Simulation summary

| Compound | Symmetry | System | expt. | Theory | Remark | Result |
|---|---|---|---|---|---|---|
| Au₃CaSi | I4mm, #107 | - | - | r²SCAN | - | basal-plane resistivity due to electron-phonon scattering at room temperature 35.49 uOhm cm; ρc (phonon-limited, 300 K) 31.00 uOhm cm; λe-ph 0.978; electron mean free path (EMFP) at room temperature 4.117 nm |
| MoGeO₂ | C2/m, #12 | - | - | TPSS | - | average electron speed at the Fermi level 6.232 10⁵ m/s |
| Mn₂CoFe₃ | P4/mmm, #123 | under 5 GPa pressure | - | r²SCAN | doubtful | min. optical phonon freq. at Γ (imag. as negative) 98.53 1/cm |
| anti-rutile dititanium nitride | - | - | volume 12.37 Å³/atom (diffraction) | WC | - | cell volume per atom 12.2 Å³ per atom |
| Cd₃N | P-6m2, #187 | - | - | r2SCAN-L | - | density of states N(E) averaged over approximately EF ± 0.2 eV 0.559 states/eV per atom; average electron speed at the Fermi level 4.619 10⁵ m/s |
| ZnMg₄SSe₄ | R3m, #160 | - | - | MACE-MPA-0 (machine-learned potential) | - | Voigt–Reuss–Hill shear modulus 19.19 GPa; Young's modulus E in the Hill approximation 51.07 GPa; c11 81.88 GPa; c12 37.45 GPa; c13 31.17 GPa; c33 88.47 GPa |
| CuAuIn4 | P4/mmm | - | - | r²SCAN | - | bulk elastic modulus 71 GPa |
| PbSr₃O₄ | I4mm, #107 | - | - | r2SCAN+rVV10 | - | orientationally averaged effective hole mass (harmonic average) 0.432 m_0; highest zone-center phonon frequency of the computed cell 443.9 1/cm |
| GaCuAu₄ | Cmmm, #65 | - | - | SCAN | - | density of states N(E) averaged over approximately EF ± 0.2 eV 0.315 states/eV per atom |
| caesium iodate | R3m, #160 | at the lattice parameters of RbIO₃ | - | LDA | without LO-TO splitting | highest optical phonon frequency at Γ 612 1/cm |
| CdAg6Al | P-6m2 | - | - | r²SCAN | - | density of states N(E) averaged over approximately EF ± 0.2 eV 0.320 states/eV per atom |
| Na2MnSnS4 | I-4 | +1% biaxial strain in the (001) plane | - | r²SCAN | - | cell volume per atom 25.3 Å³ per atom |
| LiNaTeO₄ | I-4, #82 | - | - | HSE06 | - | min. optical phonon freq. at Γ (imag. as negative) 142.5 1/cm |
| manganese aluminum germanide | I4mm, #107 | - | - | PET-OMat-S (machine-learned potential) | - | min. optical phonon freq. at Γ (imag. as negative) 223.8 1/cm |
| GaNiP | F-43m, #216 | at the lattice parameters of NiAlP | - | SOGGA11 | - | total magnetic moment per atom 0.00 μ_B/atom |
| Cd4SSeTe2 | P-42m | +2.25% shear strain between [001] and [100] | - | HSE06 | without LO-TO splitting | highest optical phonon frequency at Γ 238 1/cm |